At the r2SCAN level, wolframite-type magnesium molybdate shows a cell parameter a of 4.691 Å, a lattice parameter b of 5.701 Å, a c-axis lattice parameter of 4.884 Å and a β angle of 89.98 deg.
At the vdW-DF2 level, vanadium(III) chloride (VCl₃) [R3̄, no. 148] shows a cell parameter a of 6.174 Å and a c-axis lattice parameter of 17.646 Å. Experimentally, it has a = 6.01 Å (FeCl3 type, X-ray powder diffraction).
At the HSE06+D3 level, HgF2 [Fm-3m] shows a cell parameter a of 5.527 Å. Experimentally, it has a = 5.54 Å (fluorite type).
At the RPBE level, yttrium disilicide (YSi₂) [P6/mmm, no. 191] shows a cell parameter a of 4.130 Å and a c-axis lattice parameter of 3.994 Å. When YSi2 (P6/mmm) is measured, a = 3.85, c = 4.14 Å (AlB2 type).
At the LAK level, β-lithium gallate shows a cell parameter a of 5.441 Å, a lattice parameter b of 6.380 Å and a c-axis lattice parameter of 5.049 Å. As measured, it has a = 5.406, b = 6.38, c = 5.013 Å (beta, orthorhombic, Pna2_1 setting, X-ray powder diffraction, on the paper's own axes).
At the revPBE level, beta-uranium trioxide (remark: it relaxed far from the starting structure) shows a cell parameter a of 4.357 Å, a lattice parameter b of 14.578 Å, a c-axis lattice parameter of 11.226 Å and a β angle of 84.33 deg.
According to r2SCAN0, CsIO3 [R3m] has a cell parameter a of 6.615 Å and a c-axis lattice parameter of 8.028 Å. In experiments on it, a = 6.605 Å.
According to r2SCAN0, beta-PbO2 [P42/mnm] has a cell parameter a of 4.926 Å and a c-axis lattice parameter of 3.346 Å. Experimentally, PbO2 (P42/mnm) has a = 4.95, c = 3.38 Å (rutile).
At the PBE level, tetragonal potassium azide [I4/mcm, no. 140] shows a cell parameter a of 6.208 Å and a c-axis lattice parameter of 7.254 Å. In the lab, KN3 (I4/mcm) shows a = 6.106, c = 7.07 Å.
According to PBE0, Ba3NiTa2O9 [P-3m1] has a cell parameter a of 5.754 Å and a c-axis lattice parameter of 7.080 Å. As measured, it has a = 5.755, c = 7.075 Å (diffraction).
At the SCAN level, post-perovskite calcium iridate shows a cell parameter a of 3.167 Å, a lattice parameter b of 9.787 Å and a c-axis lattice parameter of 7.241 Å. In experiments on it, a = 3.135, b = 9.877, c = 7.296 Å (100 K, diffraction, on the paper's own axes).
According to rVV10, tungsten ditelluride (WTe₂) [Pmn2₁, no. 31] has a cell parameter a of 3.568 Å, a lattice parameter b of 6.374 Å and a c-axis lattice parameter of 14.376 Å. In the lab, it shows a = 3.477, b = 6.249, c = 14.018 Å (single crystal, 113 K, single-crystal X-ray diffraction, on the paper's own axes).